First-principles data

LDA run on intermetallic IrMn (P4/mmm, tetragonal), (001) in-plane biaxial strain of -1.2% finished: volume per atom = 12.1 Å3/atom [experimental value: unstrained IrMn (P4/mmm): volume 13.53 Å³/atom (diffraction)]
PBEsol run on Mg2SnSiN4 (I-4), +2% biaxial strain in the (001) plane finished: hole conductivity effective mass (directional harmonic mean) = 0.992 m0, energy relative to the unstrained structure = 3.932 meV/atom, average in-plane stress (σxx + σyy)/2 (tensile > 0) = 2.608 GPa
PBE run on Li3VF6 (lithium vanadium fluoride) (R-3, rhombohedral) finished: highest spin magnetic moment among all atomic sites = 1.857 Bohr magnetons
LDA run on ScYN2 (scandium yttrium nitride) (C2/m, monoclinic) finished: volume per atom = 12.5 Å3/atom
PBE+D3 run on GeSiO4 (Cmmm, orthorhombic), (001) in-plane biaxial strain of +3% finished: volume per atom = 9.3 Å3/atom
SevenNet-l3i5 (machine-learned potential) run on alpha-Zn3P2, -0.8% [100] uniaxial strain finished: energy relative to the unstrained structure = 0.299 meV/atom, σ_uniaxial (tensile > 0) = -0.638 GPa
GFN1-xTB (tight binding) run on Ag4FCl3 (P4/mmm, tetragonal), (110) in-plane biaxial strain of +0.5% finished: calculated lowest direct bandgap = 2.372 eV
optB88-vdW run on gamma-InSe finished: frequency of the lowest Γ-point optical mode (negative values denote imaginary frequencies) = 44.02 cm^-1
optB86b-vdW run on AlN (aluminum nitride) (Fm-3m, cubic) finished: K0 = 261 GPa [experimental value: bulk modulus 295 GPa (powder, diamond anvil cell equation of state)]
PBE run on cubic perovskite SrHfO3 finished: Voigt-Reuss-Hill Poisson ratio ν_VRH = 0.248, polycrystalline P-wave velocity = 6.355 km/s, polycrystalline transverse sound velocity = 3.679 km/s, θD^el = 500.0 K [experimental value: SrHfO3 (orthorhombic perovskite, Pnma): longitudinal speed of sound 6118 m/s (ceramic, 298 K, 91% dense, ultrasonic pulse-echo), transverse speed of sound 3531 m/s, or 3.531 km/s (ceramic, 298 K, 91% dense, ultrasonic pulse-echo), Debye temperature 490 K (ceramic, from elastic constants, 91% dense, ultrasonic pulse-echo)]
PBEsol run on ScGa2AlO6 (scandium gallium aluminum oxide) (R3, rhombohedral), +1.2% [0001] uniaxial strain finished: effective mass of electrons = 0.37 m0
vdW-DF2 run on Cd5S3Se2 (R3m), at 8 GPa finished: effective mass of electrons = 0.09 m0
RPBE run on LuAgOS (I-4m2, tetragonal) finished: calculated bandgap = 0.00 eV
PET-MAD-S 1.6 (machine-learned potential) run on Li4Cd2CS2 (P4/mmm, tetragonal) (remark: without LO-TO splitting) finished: ω_max(Γ) = 490 cm^-1
PBEsol run on FeCoAs2 (iron cobalt arsenide) (Pmn21, orthorhombic), (001) in-plane biaxial strain of +1.2% finished: energy relative to the unstrained structure = 3.794 meV/atom, average in-plane stress (σxx + σyy)/2 (tensile > 0) = 3.990 GPa
PBEsol run on WCrN2 (tungsten chromium nitride) (P3m1, trigonal) finished: volume per atom = 10.9 Å3/atom
PBE+D3(BJ) run on intermetallic InBi (P4/nmm, tetragonal), +1.2% [001] uniaxial strain (remark: doubtful: the pseudopotential, basis or grid may have caused an error; without LO-TO splitting) finished: ω_max(Γ) = 127 cm^-1
revTPSS run on NbNiSi (niobium nickel silicide) (F-43m, cubic), P = 6 GPa finished: calculated bandgap = 0.00 eV
PBEsol run on fcc Co finished: density of electronic states g(E) within roughly 0.2 eV on either side of the Fermi level = 1.185 states/eV per atom, ⟨vF⟩ = 3.698 10⁵ m/s, spin polarization near the Fermi level = -73.37 %, highest spin magnetic moment among all atomic sites = 1.694 Bohr magnetons [experimental value: Co (cubic close-packed (fcc), nanocrystalline, Fm-3m): ordered moment 1.8 μB (film, 21.6 nm, for Co, 300 K, SQUID magnetometry)]
PET-OMat-S (machine-learned potential) run on In7PAs6 (R3, rhombohedral), (11-20) in-plane biaxial strain of +3% finished: volume per atom = 30.4 Å3/atom
PBE+D3 run on As4S3Se3, two-dimensional (2D) nanosheet finished: calculated lowest direct bandgap = 1.080 eV
PBE+D3(BJ) run on O1-NiO2, (0001) in-plane biaxial strain of -0.5% (remark: without LO-TO splitting) finished: ω_max(Γ) = 636 cm^-1
PET-OMat-S (machine-learned potential) run on CuPt-ordered GaAlAs2 (R3m, rhombohedral), -3% [1-100] uniaxial strain finished: energy relative to the unstrained structure = 6.854 meV/atom, σ_uniaxial (tensile > 0) = -3.080 GPa
PBEsol run on TaNbO5 (tantalum niobium oxide) (I4mm, tetragonal) finished: enthalpy of formation = -2.64 eV atom⁻¹